Calculations on MgZn5S4Se2 (P3m1) (on the lattice of CdZn5S4Se2) with HSE12+SOC yield a computed smallest direct gap of 2.914 eV.
With DFT (r2SCAN), we obtain for MgGeN2 (P63/mmc) a density of 3.727 g/cm³, a mean distance to the nearest neighbour of 1.822 Å, a lattice constant a of 3.420 Å, a lattice constant c of 10.99 Å and a mean distance from the Mg site to its 6 nearest neighbours of 2.244 Å. When MgGeN2 (Pna21) is measured, the density is 4.41 g/cm³ (X-ray density, X-ray powder diffraction).
With MACE-MPA-0 (machine-learned potential), we obtain for orthorhombic Mg3Ca3Ge2O2 (#42) (remark: doubtful) an energy of mixing from Ca3GeO and Mg3GeO in the Imma structure of -5.971 meV/atom.
Calculations on NaCl-type SrO (uniaxially strained by +2.25% along [001], zero transverse strain) with DFT (r2SCAN) yield an energy relative to the unstrained cell of 4.324 meV/atom and a uniaxial stress, positive in tension of 3.612 GPa.
Calculations on hexagonal PdZrSi (#189) with MACE-MPA-0 (machine-learned potential) yield a volume of 16.6 Å³/atom.
Calculations on Mo2Ti3Mn (R-3m) with HSEsol yield a bulk modulus of 189 GPa.
With DFT-PBEsol, we obtain for rhombohedral Nb3N2 (#167) an energy of formation of -1.16 eV/atom.
Calculations on tetragonal LiPtTi4 (#123) with r2SCAN+SOC yield a volume of 16.7 Å³/atom.
With rev-vdW-DF2, we obtain for fluorite CdF2 (#225) (remark: doubtful) a mean lattice thermal conductivity at 300 K of 3.964 W/(m K) and a mean lattice thermal conductivity at 300 K with a single isotope of each element of 3.974 W/(m K). Measurements on it find a thermal conductivity of 4.4 W/(m K) (300 K, steady-state longitudinal heat flow).
With hybrid DFT (HSE06), we obtain for tetragonal Hf2LaBaO6 (#123) a computed band gap of 0.00 eV.
Calculations on tetragonal NiFe2Mn (#139) (-1% biaxial strain parallel to (001)) with MEAM (force field) yield an energy relative to the unstrained cell of 1.075 meV/atom and a mean in-plane stress, positive in tension of -1.522 GPa.
With hybrid DFT (HSE06), we obtain for monoclinic GaIn3Ca2Te8 (#6) (+2.4% biaxial strain parallel to (010)) a lattice constant a of 6.900 Å, a lattice constant b of 11.45 Å, a lattice constant c of 6.981 Å, a density of 5.114 g/cm³, a mean distance to the nearest neighbour of 2.834 Å and a shortest distance from Ca to its first shell of neighbours of 3.346 Å.
With HSE12s, we obtain for Sc2NbAlC (P4/mmm) (on the lattice of Sc2ZrAlC) a density of states within about 0.2 eV of the Fermi level of 0.470 states/eV per atom.
With PET-MAD-S 1.6 (machine-learned potential), we obtain for monoclinic Al4In2AsP3Sb2 (#5) a longitudinal speed of sound in a polycrystal of 5.051 km/s, a transverse speed of sound in a polycrystal of 2.769 km/s and an elastic Debye temperature of 313.2 K.
Calculations on monoclinic PtMo (#11) with hybrid DFT (HSE06) yield a computed band gap of 0.00 eV.
With DFT-PBEsol, we obtain for tetragonal AuNb2 (#140) a bulk modulus of 200 GPa.
Calculations on Sn2TiSe4Te2 (C2/m) (at 1.5 GPa) with HISS yield a computed band gap of 0.00 eV.
With PET-OMAD-S (machine-learned potential), we obtain for monoclinic Ta4Ti2N3 (#8) a volume of 12.7 Å³/atom.
With OFR2, we obtain for tetragonal Al2ZnW (#139) a volume of 14.5 Å³/atom.
Calculations on trigonal SrAs2O6 (#162) (with the lattice vectors of HgAs2O6) with DFT (LDA) yield a computed band gap of 3.35 eV.
Calculations on tetragonal Co3Hf5 (#123) with vdW-DF-cx yield a net moment of 0.07 μB/atom.
Calculations on orthorhombic AuRb2Br (#63) with PET-MAD-S 1.6 (machine-learned potential) yield a shear modulus (Hill average) of 7.55 GPa, a Young's modulus (Hill average) of 18.98 GPa, a Poisson's ratio (Hill average) of 0.257, a longitudinal speed of sound in a polycrystal of 2.209 km/s, a transverse speed of sound in a polycrystal of 1.263 km/s and an elastic Debye temperature of 122.9 K.
With DFT (r2SCAN), we obtain for orthorhombic V3Ta2 (#69) (at 12 gigapascals) (remark: without LO-TO splitting) a top optical phonon of 277 cm-1.
With rVV10, we obtain for monoclinic TiSe2 (#14) a computed band gap of 0.00 eV. Experimentally, TiSe2 (P-3m1) has a band gap of 0.07 eV.